First-principles data

With r²SCAN, we obtain for Li4AgCl5 (R3m, #160) (on the lattice of Li4AgBr5) a calculated band gap of 3.07 eV.

Calculations on RuO2 (P42/mnm) (+5.4% shear strain between [110] and [001]) with r²SCAN yield a calculated band gap of 0.00 eV. When unstrained RuO2 (P42/mnm) is measured, the band gap is 0 eV (a metal, no gap).

With HSE, we obtain for CsRbLi2Zn2O4 (C222, #21) (-2% uniaxial strain along [001]) a calculated band gap of 4.08 eV.

With AM05, we obtain for TaV2Pd9 (P-3m1) a calculated band gap of 0.00 eV.

Calculations on ZrRhPdAl (I-4m2, #119) with HSE yield a calculated band gap of 0.00 eV.

Calculations on CdHg2Te3 (Cmc21, #36) with HSE yield a calculated band gap of 0.48 eV.

With sX-LDA, we obtain for Ti3S2Se4 (P3m1, #156) a calculated band gap of 0.00 eV.

With HSE, we obtain for ScIrSn (F-43m, #216) a calculated band gap of 0.00 eV.

Calculations on Ti3Co2In3 (P-62m, #189) (on the lattice of Zr3Co2In3) with GGA-PBEsol yield a calculated band gap of 0.00 eV.

Calculations on Zn3S2Se (R3m, #160) (+4.5% biaxial strain in the (0001) plane, other dimensions held) with DSH yield a calculated band gap of 2.96 eV.

With HSE, we obtain for KMnO2 (P2/c, #13) a calculated band gap of 3.98 eV.

With HSE12s+SOC, we obtain for CaLiLuIn (F-43m, #216) a calculated band gap of 0.00 eV.

Calculations on ordered Si0.5Sn0.5 (P63mc, #186) (+2% biaxial strain in the (0001) plane) with GGA-PBEsol yield a calculated band gap of 0.00 eV.

Calculations on AuGaSSe (R3m, #160) (on the lattice of InGaSSe) with HSE06+D3(BJ) yield a calculated band gap of 0.00 eV.

Calculations on CrGe (P213) (+1.5% biaxial strain in the (001) plane) with rev-vdW-DF2 yield a calculated band gap of 0.00 eV.

With HSE06+D3(BJ), we obtain for AsBi5 (Cm) a calculated band gap of 0.00 eV.

Calculations on manganese tantalate (MnTa2O6) (C2/m, #12) (on the lattice of MnV2O6) with HSE yield a calculated band gap of 3.02 eV.

With r²SCANh+SOC, we obtain for Ca2CdIBr5 (Cm, #8) (-1.2% uniaxial strain along [010]) a calculated band gap of 3.73 eV.

With HSE, we obtain for NaCaSb (F-43m, #216) (on the lattice of NaCaAs) a calculated band gap of 2.14 eV.

Calculations on CaN2Cl2 (C2/m, #12) (+1.6% biaxial strain in the (001) plane) with rVV10 yield a calculated band gap of 5.27 eV.

Calculations on YCd2SbO6 (R3, #146) with rev-vdW-DF2 yield a calculated band gap of 1.89 eV.

With HSE, we obtain for ZrVAs (I4/mmm, #139) a calculated band gap of 0.00 eV.

Calculations on Cd2Hg2ZnS5 (R3m, #160) (+1.5% biaxial strain in the (0001) plane) with DD-RSH-CAM yield a calculated band gap of 1.44 eV.

Calculations on CaZn2Ga2N4 (Cm) with vdW-DF-cx+U yield a calculated band gap of 1.22 eV.

Calculations on IGZO (InGaZnO4) (R3m, #160) (-0.5% biaxial strain in the (10-10) plane) with HSE yield a calculated band gap of 2.98 eV. Experimentally, unstrained InGaZnO4 (R-3m) has a band gap of 3.5 eV (single crystal).

Calculations on chalcopyrite ZnSiSb2 (+1% biaxial strain in the (100) plane, other dimensions held) with r²SCAN yield a calculated band gap of 0.80 eV.

Calculations on Zr4V3CrGe4 (C2/m, #12) (at 10 GPa) with GGA-PBEsol yield a calculated band gap of 0.00 eV.

Calculations on CrNiF6 (R-3, #148) with HSE yield a calculated band gap of 2.69 eV.

With r²SCAN+SOC, we obtain for Mg2Zn2S3Te (P3m1, #156) (on the lattice of Cd2Zn2S3Te) a calculated band gap of 0.30 eV.

With CAM-B3LYP, we obtain for Ni2CuAgC8N8 (Amm2) a calculated band gap of 6.02 eV.

With HSE, we obtain for ScGaAl2N4 (P2/m, #10) a calculated band gap of 2.95 eV.

Calculations on V3Cu2 (I4/mmm, #139) with rev-vdW-DF2 yield a calculated band gap of 0.00 eV.